Calculated properties

HSE06+D3 gives SnPt2S2Se4 in C2/m a volume per atom of 22.2 Å^3/atom.
WC predicts that MgAgPdZn in Pmmm has a volume per atom of 15.4 Å^3/atom.
rVV10 gives PtCo3Al4 in Im-3m a volume per atom of 12.7 Å^3/atom.
When BiFeO3 (R3c) is measured, the volume is 12.46 Å³/atom (298 K, diffraction). MACE-MPA-0 (machine-learned potential) gives beta-BiFeO3 in Pnma (remark: not the ground state) a volume per atom of 12.5 Å^3/atom.